{"formula": "tetragonal bismuthyl iodide", "sg": "No. 129", "xc": "r2SCAN+D4", "cell volume per atom [Å^3/atom]": 24.9, "experimental value": "volume = 24.16 Å³/atom (diffraction)"}
{"formula": "ZrTiMo2O10", "sg": "No. 2", "xc": "r2SCAN+rVV10", "E_f [eV atom⁻¹]": -2.68}
{"formula": "CoNi3Pt2", "sg": "No. 164", "xc": "DFT (r2SCAN)", "cell volume per atom [Å^3/atom]": 12.6}
{"formula": "Al3VN4", "sg": "No. 194", "xc": "DFT (r2SCAN)", "mass per unit volume [g/cm^3]": 4.72, "decomposition energy ΔEd (compound minus competing phases) [meV/atom]": 149, "energy of cohesion [eV atom⁻¹]": 5.74}
{"formula": "CsErS2", "sg": "No. 194", "xc": "r2SCAN+rVV10", "mass per unit volume [g/cm^3]": 5.43, "decomposition energy ΔEd (compound minus competing phases) [meV/atom]": -88}
{"formula": "Sc2Zr5GeSe14", "sg": "No. 2", "xc": "DFT (r2SCAN)", "E_f [eV atom⁻¹]": -1.52}
{"formula": "Ti4Ag2Au3C3", "sg": "No. 194", "case": "(0001) slab", "xc": "DFT-PBEsol", "γ_surf [J m⁻²]": 1.01}
{"formula": "CaAlGeN3", "sg": "No. 9", "xc": "G0W0 from r2SCAN", "calculated G₀W₀ gap [eV]": 5.10}
{"formula": "Ti3TaC4", "sg": "Pm-3m", "xc": "DFT (r2SCAN)", "cell volume per atom [Å^3/atom]": 10.4}
{"formula": "Cu8Ni4Fe3AlS16", "sg": "No. 121", "xc": "DFT (r2SCAN)", "modulus of rigidity [GPa]": 28, "Young's modulus [GPa]": 76}
{"formula": "NaInGe2N4", "sg": "No. 7", "xc": "DFT (r2SCAN)", "bulk elastic modulus [GPa]": 146}
{"formula": "MgTi2N3", "sg": "Immm", "xc": "DFT (r2SCAN)", "bulk elastic modulus [GPa]": 250}
{"formula": "BiAsTe3", "sg": "No. 12", "xc": "r2SCAN+rVV10", "calculated Eg [eV]": 0.58}
{"formula": "Hf3Pd2Te", "sg": "No. 139", "case": "(001) slab", "xc": "DFT (r2SCAN)", "remark": "on (001), next to Hf", "dissociative adsorption barrier of gas-phase H2S (r2SCAN) [eV]": 1.12, "r2SCAN E_act for H2S_ads dissociation [eV]": 1.21, "ETS(H2S dissociation, r²SCAN) [eV]": 1.12}
{"formula": "LiYH4", "sg": "No. 88", "xc": "DFT (r2SCAN)", "magnetization M [Bohr magnetons per atom]": 0.00}
{"formula": "In12Ga11Ge2P23", "sg": "No. 6", "xc": "r2SCANh", "calculated band gap including spin-orbit coupling [eV]": 0.62, "mass per unit volume [g/cm^3]": 4.53, "decomposition energy ΔEd (compound minus competing phases) [meV/atom]": 61}
{"formula": "Ba3AgCdS3F3", "sg": "No. 25", "case": "(019) slab", "xc": "DFT (r2SCAN)", "remark": "may be polar", "γ_surf [J m⁻²]": 0.65}
{"formula": "La3TiSb5", "sg": "No. 193", "xc": "r2SCAN+rVV10", "E_f [eV atom⁻¹]": -1.18}
{"formula": "Pt3Pb3Bi4", "sg": "No. 83", "xc": "DFT (r2SCAN)", "magnetization M [Bohr magnetons per atom]": 0.00}
{"formula": "Cs4CaIn2As4", "sg": "No. 49", "xc": "DFT (r2SCAN)", "calculated min. direct gap [eV]": 1.03}
{"formula": "Mg2NiO4", "sg": "No. 65", "xc": "hybrid DFT (HSE06)", "E_f [eV atom⁻¹]": -1.98}
{"formula": "RbHf3N4", "sg": "P-6m2", "xc": "DFT (r2SCAN)", "remark": "the magnetic order is undecided", "max. atomic moment [μB]": 0.23, "μ0M [T]": 0.09, "magnitude of the spin polarization at the Fermi level [%]": 53}
{"formula": "La3Al5O12", "sg": "No. 230", "xc": "hybrid DFT (HSE06)", "E_f [eV atom⁻¹]": -3.31}
{"formula": "LuTe2", "sg": "No. 58", "xc": "DFT (r2SCAN)", "E_f [eV atom⁻¹]": -1.25}